{"compound": "CoAgAl", "space_group": "P3m1", "method": "PET-OMat-S (machine-learned potential)", "lowest zone-center optical phonon frequency (negative if imaginary) [1/cm]": 50.65}
{"compound": "SrHfGe2O6", "space_group": "F-43m", "method": "r2SCAN+rVV10", "atomic volume [Å³ per atom]": 12.0}
{"compound": "Ba3ZnSe4", "space_group": "R-3c", "system": "-0.8% uniaxial strain along [0001]", "method": "SevenNet-0+D3(BJ) (machine-learned potential)", "elastic strain energy [meV/atom]": 0.334, "uniaxial normal stress (compression negative) [GPa]": -0.425}
{"compound": "NbPt2", "space_group": "Fd-3m", "method": "HSE", "atomic volume [Å³ per atom]": 16.3, "observed": "NbPt2 (Immm): volume = 15.60 Å³/atom (diffraction)"}
{"compound": "CoNi3Pd4", "space_group": "R3m", "method": "EAM (force field)", "bulk modulus K [GPa]": 165}
{"compound": "Zr3Ni4Ge4", "space_group": "Immm", "system": "under biaxial strain of -1.2% in the (001) plane", "method": "r²SCAN", "near-Fermi-level density of states (DOS, window half-width ≈ 0.4 eV) [states/eV per atom]": 0.406, "elastic strain energy [meV/atom]": 4.883, "⟨σ∥⟩ (tension positive) [GPa]": -4.207}
{"compound": "MgGeP2", "space_group": "I-42d", "system": "under biaxial strain of +2% in the (001) plane", "method": "HSE12", "calculated smallest valence-to-conduction band gap at the same k-point [eV]": 2.146, "median optical excitation energy [eV]": 5.291, "observed": "unstrained MgGeP2 (sphalerite, F-43m): band gap = 2.0 eV"}
{"compound": "V7Ag", "space_group": "I4/mmm", "method": "r2SCAN+rVV10", "calculated band gap Eg [eV]": 0.00}
{"compound": "Pd4AuIn", "space_group": "C2/m", "system": "under biaxial strain of -1.6% in the (001) plane", "method": "r²SCAN", "longest In bond length in the first coordination shell [Å]": 2.935, "out-of-plane strain ε⊥ for the (001) orientation [%]": 2.312}
{"compound": "Ta3Ni4", "space_group": "I4/mmm", "method": "r²SCAN", "heat of formation [eV per atom]": -0.27}
{"compound": "BaLi2GeS4", "space_group": "P-42_1m", "method": "HSE", "calculated band gap Eg [eV]": 0.00, "observed": "BaLi2GeS4 (I-42m): band gap = 3.66 eV (powder)"}
{"compound": "CdPb4S4Se", "space_group": "R3m", "system": "on the lattice of MgPb4S4Se", "method": "r²SCAN", "mh* (harmonic average over directions) [m₀]": 0.241}
{"compound": "NiCu10Al3", "space_group": "P3m1", "method": "r²SCAN", "near-Fermi-level density of states (DOS, window half-width ≈ 0.4 eV) [states/eV per atom]": 0.385}
{"compound": "VPd3", "space_group": "Pm-3m", "system": "+3% uniaxial strain along [001]", "method": "LDA", "total magnetic moment per atom [μB per atom]": 0.31}
{"compound": "Al2TaNbO8", "space_group": "P2", "method": "GGA-PBEsol", "energy at which optical absorption first reaches 10 per micrometre [eV]": 3.813, "R(589 nm) [%]": 17.02, "n at 589 nm": 2.405, "extinction coefficient κ (λ = 589 nm)": 0.000, "n at 193 nm": 1.767, "extinction coefficient κ (λ = 193 nm)": 0.975}
{"compound": "CaAgAs", "space_group": "P-6m2", "method": "HSE12s", "calculated band gap Eg [eV]": 0.00}
{"compound": "paraelectric LiTaO3", "method": "r²SCAN", "GH [GPa]": 111.5, "E_Hill [GPa]": 273.1, "C11 [GPa]": 308.4, "C12 [GPa]": 68.02, "C13 [GPa]": 109.0, "observed": "LiTaO3 (R3c): Young's modulus = 200 GPa (approximate value); LiTaO3 (trigonal, R3c): shear modulus = 92.02 GPa (298 K, Hill average of single-crystal elastic constants)"}
{"compound": "VPtAl", "space_group": "P6_3/mmc", "system": "constrained to the MnPtAl lattice", "method": "vdW-DF-cx", "near-Fermi-level density of states (DOS, window half-width ≈ 0.2 eV) [states/eV per atom]": 1.118, "highest spin magnetic moment among all atomic sites [μB]": 0.001}
{"compound": "CuO", "space_group": "R3m", "system": "under biaxial strain of +2.4% in the (0001) plane", "method": "r²SCAN", "unit-cell parameter a [Å]": 3.193, "unit cell dimension c [Å]": 23.19, "ρ [g/cc]": 5.805, "average nearest-neighbour interatomic distance [Å]": 1.934, "shortest bond length from O to its first coordination sphere [Å]": 1.931, "longest O bond length in the first coordination shell [Å]": 1.955, "observed": "unstrained CuO (tenorite, C2/c): density = 6450 kg/m³"}
{"compound": "Ba6Ni5Se15", "space_group": "R32", "method": "GGA-PBEsol", "atomic volume [Å³ per atom]": 24.3}
{"compound": "tetradymite-type Sb2SeTe2", "space_group": "R-3m", "method": "HSE06+D3(BJ)", "calculated band gap Eg [eV]": 0.30, "observed": "band gap = 0.34 eV (296 K, optical transmission)"}
{"compound": "NbTaCu2Al4", "space_group": "C2", "method": "GGA-PBEsol", "near-Fermi-level density of states (DOS, window half-width ≈ 0.4 eV) [states/eV per atom]": 0.682}
{"compound": "PbIn2O4", "space_group": "Fd-3m", "method": "HSE", "calculated band gap Eg [eV]": 3.14}
{"compound": "PtS", "space_group": "P42/mmc", "system": "-1.5% biaxial strain in the (001) plane", "method": "WC", "calculated band gap Eg [eV]": 0.35, "observed": "PtS (tetragonal, B17, P42/mmc): band gap = 0.64 eV (polycrystal, thermal gap, p-type)"}